Simulation summary

Nb2FeSi2 (#12) | r2SCAN | volume 14 Å3/atom
NbS (niobium(II) sulfide) (#187) | PBE | volume 16 Å3/atom; vs experimental value: volume 15.55 Å³/atom (diffraction)
tetragonal SrTiO3 (I4/mcm) | r2SCANh | volume 12 Å3/atom; vs experimental value: volume 11.84 Å³/atom (diffraction)
CrNb2O6 (#136) | r2SCAN+U | volume 11 Å3/atom
Ce3AcTe2F8 (P-6m2) | r2SCAN+U | volume 18 Å3/atom
RbGeCl3 (R3m) | r2SCAN+rVV10 | volume 29 Å3/atom; vs experimental value: RbGeCl3 (P21/m): volume 30.86 Å³/atom (diffraction)
Li2SiAs2 (#33) | r2SCAN | volume 19 Å3/atom
ScW3Re2B4 (P42/mmc) | r2SCAN | volume 12 Å3/atom
K2IrAt6 (#128) | r2SCAN+rVV10 | volume 39 Å3/atom
GdTi3Te6 (#12) | r2SCAN+rVV10 | volume 29 Å3/atom
ZrBr (zirconium(I) bromide) (#12) | PBE | volume 26 Å3/atom; vs experimental value: ZrBr (R-3m): volume 24.86 Å³/atom (diffraction)
Cs2PdHg (#225) | r2SCAN | volume 40 Å3/atom